{"formula": "HfTiAl", "sg": "P63/mmc", "case": "(10-12) surface plane", "xc": "DFT (r2SCAN)", "E_surf [J/m2]": 2.0}
{"formula": "Sc5Pb3", "sg": "P63/mcm", "xc": "r2SCAN+rVV10", "remark": "the magnetic order is undecided", "magnetization M [μB per atom]": 0.1}
{"formula": "ErCuW2O8", "sg": "P2/c", "xc": "hybrid DFT (HSE06)", "remark": "4f levels left out", "calculated minimum direct energy gap [eV]": 2.27}
{"formula": "wurtzite zinc telluride", "experiment": "ZnTe (P63mc): band gap 2.3 eV (nanostructure, micro-photoluminescence of single nanowires at room temperature)", "xc": "hybrid DFT (HSE06)", "calculated minimum direct energy gap [eV]": 2.33, "calculated SOC-corrected band gap [eV]": 2.02}
{"formula": "Ti4Zn3Al", "sg": "Pmmm", "xc": "DFT (r2SCAN)", "maximum local moment m_max [μ_B]": 0.81, "saturation magnetisation μ_0M_s [T]": 0.00, "magnitude of the spin polarization at the Fermi level [%]": 0.00, "min(E_non-FM) − EFM [meV per magnetic atom]": -7}
{"formula": "K2(BF4)F2", "sg": "Cm", "case": "(010) surface", "xc": "r2SCAN+rVV10", "E_vac − E_CBM (semilocal DFT) [eV]": 5.83, "ionization energy (IE) calculated with a semilocal XC functional [eV]": 8.49}
{"formula": "Rb2Ca2(SO4)3 langbeinite", "xc": "hybrid DFT (HSE06)", "calculated band-gap energy [eV]": 7.3}
{"formula": "Rb2TeCl4", "sg": "I4/mmm", "xc": "r2SCAN+rVV10", "crystallographic density Dx [g/cm3]": 3.18, "decomposition energy (negative if stable) [meV/atom]": 47, "crystal binding energy relative to isolated atoms [eV per atom]": 2.95}
{"formula": "ZnZrNb2O8", "sg": "P2", "xc": "r2SCAN+rVV10", "crystallographic density Dx [g/cm3]": 5.64, "decomposition energy (negative if stable) [meV/atom]": 19, "crystal binding energy relative to isolated atoms [eV per atom]": 6.62}
{"formula": "NdCr2B6", "sg": "Immm", "xc": "DFT (r2SCAN)", "remark": "4f moments left out", "maximum local moment m_max [μ_B]": 1.13, "saturation magnetisation μ_0M_s [T]": 0.00, "magnitude of the spin polarization at the Fermi level [%]": 0.00, "min(E_non-FM) − EFM [meV per magnetic atom]": -36}
{"formula": "Cu3VTe2Se2", "sg": "Cmm2", "xc": "r2SCAN+rVV10", "heat of formation [eV per atom]": -0.4}
{"formula": "Nb3SnC", "sg": "Cmcm", "xc": "DFT (r2SCAN)", "modulus of elasticity in shear [GPa]": 66, "elastic modulus [GPa]": 175}